DFT results

- ordered Sn0.5Si0.5C (No. 186): PET-MAD-S 1.6 (machine-learned potential) arithmetic mean of the Voigt and Reuss shear moduli 120.9 GPa, E_Hill 294.7 GPa, C11 341.5 GPa, C12 105.3 GPa, C13 64.11 GPa, C33 422.4 GPa
- Cs2NaBiF6 (No. 123): PET-MAD-S 1.6 (machine-learned potential) arithmetic mean of the Voigt and Reuss shear moduli 21.65 GPa, E_Hill 54.14 GPa, C11 111.0 GPa, C12 20.99 GPa, C13 15.28 GPa, C33 39.83 GPa
- B5NP2As2 (No. 160): PET-MAD-S 1.6 (machine-learned potential) arithmetic mean of the Voigt and Reuss shear moduli 106.3 GPa, E_Hill 263.4 GPa, C11 285.3 GPa, C12 151.3 GPa, C13 50.02 GPa, C33 440.1 GPa
- gamma-trisilicon tetranitride (No. 227): PET-OMat-S (machine-learned potential) arithmetic mean of the Voigt and Reuss shear moduli 248.9 GPa, E_Hill 585.8 GPa, C11 524.9 GPa, C12 190.9 GPa, C44 325.2 GPa, Poisson's ratio (Hill) 0.177 [experiment: shear modulus = 247.5 GPa (cubic spinel (gamma), ceramic, Brillouin scattering), Young's modulus = 583.8 GPa (cubic spinel (gamma), ceramic, Brillouin scattering), Poisson's ratio = 0.28 (γ, 298 K)]
- NiCu (No. 123), on the lattice of AuCu: MACE-MPA-0 (machine-learned potential) arithmetic mean of the Voigt and Reuss shear moduli 15.06 GPa, E_Hill 36.08 GPa, C11 41.92 GPa, C12 11.98 GPa, C13 33.87 GPa, C33 43.30 GPa [experiment: Cu0.5Ni0.5 (alloy, Fm-3m): Young's modulus = 200 GPa (film, homogeneous annealed foil, (111) texture, in-plane, microtensile test)]
- ordered PbHf0.5Ti0.5O3 (No. 225): SevenNet-0 (machine-learned potential) arithmetic mean of the Voigt and Reuss shear moduli 57.84 GPa, E_Hill 155.8 GPa, C11 287.8 GPa, C12 109.8 GPa, C44 43.03 GPa, Poisson's ratio (Hill) 0.346
- HfTi2C3 (P-3m1): MACE-MPA-0 (machine-learned potential) arithmetic mean of the Voigt and Reuss shear moduli 189.8 GPa, E_Hill 455.4 GPa, C11 488.6 GPa, C12 117.2 GPa, C13 140.7 GPa, C33 503.2 GPa
- CaCdSnH2 (P3m1): PBEsol arithmetic mean of the Voigt and Reuss shear moduli 19.44 GPa, E_Hill 50.81 GPa, C11 84.09 GPa, C12 53.54 GPa, C13 25.99 GPa, C33 47.21 GPa
- WMo6 (No. 69): PET-OMat-S (machine-learned potential) arithmetic mean of the Voigt and Reuss shear moduli 115.4 GPa, E_Hill 300.6 GPa, Poisson's ratio (Hill) 0.302, longitudinal sound velocity vl (polycrystalline) 5.985 km s⁻¹, transverse wave speed cT in a polycrystalline solid 3.186 km s⁻¹, Debye temperature from elastic constants 421.9 K
- NaCl-type potassium hydride: PBE arithmetic mean of the Voigt and Reuss shear moduli 10.74 GPa, E_Hill 25.75 GPa, C11 29.77 GPa, C12 6.49 GPa, C44 10.18 GPa
- TlInPAs (Pmm2): PET-OMat-S (machine-learned potential) arithmetic mean of the Voigt and Reuss shear moduli 24.04 GPa, E_Hill 61.45 GPa, Poisson's ratio (Hill) 0.278, longitudinal sound velocity vl (polycrystalline) 3.595 km s⁻¹, transverse wave speed cT in a polycrystalline solid 1.994 km s⁻¹, Debye temperature from elastic constants 214.8 K
- Cd2ZnS3 (No. 156): Stillinger-Weber (force field) arithmetic mean of the Voigt and Reuss shear moduli 40.12 GPa, E_Hill 101.8 GPa, C11 133.5 GPa, C12 45.36 GPa, C13 42.76 GPa, C33 133.5 GPa
- ruthenium diphosphide (No. 58), on the lattice of RuAs2: PET-OMAD-S (machine-learned potential) arithmetic mean of the Voigt and Reuss shear moduli 92.17 GPa, E_Hill 208.9 GPa, Poisson's ratio (Hill) 0.133, longitudinal sound velocity vl (polycrystalline) 6.333 km s⁻¹, transverse wave speed cT in a polycrystalline solid 4.119 km s⁻¹, Debye temperature from elastic constants 527.0 K
- Cd2HgSe3 (P3m1): LDA (remark: doubtful) arithmetic mean of the Voigt and Reuss shear moduli 14.45 GPa, E_Hill 39.94 GPa, C11 80.83 GPa, C12 47.64 GPa, C13 41.14 GPa, C33 85.80 GPa
- Pd3Fe (No. 221), on the lattice of Ni3Fe: MACE-MPA-0 (machine-learned potential) arithmetic mean of the Voigt and Reuss shear moduli 190.8 GPa, E_Hill 518.2 GPa, C11 776.3 GPa, C12 525.2 GPa, C44 252.6 GPa, Poisson's ratio (Hill) 0.358
- CsCl-type CoFe: MACE-MPA-0 (machine-learned potential) arithmetic mean of the Voigt and Reuss shear moduli 111.7 GPa, E_Hill 285.1 GPa, C11 311.9 GPa, C12 162.3 GPa, C44 146.2 GPa, Poisson's ratio (Hill) 0.276
- CdZnTe2 (P-4m2): Stillinger-Weber (force field) arithmetic mean of the Voigt and Reuss shear moduli 19.91 GPa, E_Hill 52.41 GPa, C11 81.92 GPa, C12 28.26 GPa, C13 35.47 GPa, C33 66.72 GPa
- ZrRu3C (No. 221): PET-OMat-S (machine-learned potential) arithmetic mean of the Voigt and Reuss shear moduli 162.9 GPa, E_Hill 401.2 GPa, C11 474.8 GPa, C12 136.2 GPa, C44 158.8 GPa, Poisson's ratio (Hill) 0.232
- La2MnCoSi2 (No. 115): SevenNet-0 (machine-learned potential) arithmetic mean of the Voigt and Reuss shear moduli 21.14 GPa, E_Hill 57.26 GPa, C11 102.1 GPa, C12 45.63 GPa, C13 57.06 GPa, C33 71.79 GPa
- beta-trigermanium tetranitride (No. 176): PET-OMAD-S (machine-learned potential) arithmetic mean of the Voigt and Reuss shear moduli 78.66 GPa, E_Hill 206.5 GPa, C11 292.7 GPa, C12 152.7 GPa, C13 92.65 GPa, C33 396.0 GPa [experiment: Ge3N4 (γ, spinel, Fd-3m): shear modulus = 141 GPa (nanoindentation)]
- LuB6 (Pm-3m): PET-MAD-S 1.6 (machine-learned potential) arithmetic mean of the Voigt and Reuss shear moduli 63.06 GPa, E_Hill 168.3 GPa, C11 433.5 GPa, C12 37.02 GPa, C44 21.75 GPa, Poisson's ratio (Hill) 0.334
- In2NS (No. 166): PET-OMat-S (machine-learned potential) arithmetic mean of the Voigt and Reuss shear moduli 42.22 GPa, E_Hill 109.3 GPa, C11 144.2 GPa, C12 63.06 GPa, C13 56.49 GPa, C33 159.4 GPa
- Ga4HfO8 (No. 12): MACE-MPA-0 (machine-learned potential) arithmetic mean of the Voigt and Reuss shear moduli 62.41 GPa, E_Hill 163.0 GPa, Poisson's ratio (Hill) 0.306, longitudinal sound velocity vl (polycrystalline) 6.025 km s⁻¹, transverse wave speed cT in a polycrystalline solid 3.187 km s⁻¹, Debye temperature from elastic constants 461.1 K
- ordered CdS0.25Se0.25Te0.5 (No. 6): PBEsol arithmetic mean of the Voigt and Reuss shear moduli 14.06 GPa, E_Hill 38.34 GPa